{"compound": "indium gallium aluminum arsenide (In3Ga2AlAs6)", "space_group": "P3m1, No. 156", "method": "DFT (r2SCAN)", "bulk modulus [GPa]": 64}
{"compound": "tantalum phosphide (TaP4)", "space_group": "P4/mmm, No. 123", "method": "DFT (PBE)", "bulk modulus [GPa]": 123}
{"compound": "KLaAl2As2", "space_group": "Pm", "method": "PET-OMAD-S (machine-learned potential)", "bulk modulus [GPa]": 24}
{"compound": "intermetallic Rh3Cu", "space_group": "Pmmm, No. 47", "method": "DFT (PBEsol)", "bulk modulus [GPa]": 266}
{"compound": "Zr4Ge3Sn", "space_group": "P3m1", "method": "PET-MAD-S 1.6 (machine-learned potential)", "bulk modulus [GPa]": 96}
{"compound": "Cd5 Hg1 Se2 Te4", "space_group": "P3m1, No. 156", "method": "DFT (PBE)", "bulk modulus [GPa]": 37}
{"compound": "MgZnSc4O8", "space_group": "F-43m", "method": "SevenNet-l3i5 (machine-learned potential)", "bulk modulus [GPa]": 141}
{"compound": "indium gallium aluminum phosphide (InGaAlP3)", "space_group": "P3m1, No. 156", "method": "PET-OMAD-S (machine-learned potential)", "bulk modulus [GPa]": 75}
{"compound": "magnesium tin arsenide (Mg6SnAs)", "space_group": "Amm2, No. 38", "method": "PET-OMat-S (machine-learned potential)", "bulk modulus [GPa]": 37}
{"compound": "scandium nickel phosphide (ScNiP)", "space_group": "F-43m, No. 216", "method": "DFT (PBEsol)", "bulk modulus [GPa]": 143}
{"compound": "palladium", "space_group": "Fm-3m, No. 225", "experiment": "bulk modulus 190 GPa (powder, X-ray diffraction in a diamond anvil cell to 80 GPa)", "method": "DFT (r2SCAN)", "bulk modulus [GPa]": 186}
{"compound": "C1 Ge1 Sn2", "space_group": "Pmm2, No. 25", "method": "DFT (PBEsol)", "bulk modulus [GPa]": 73}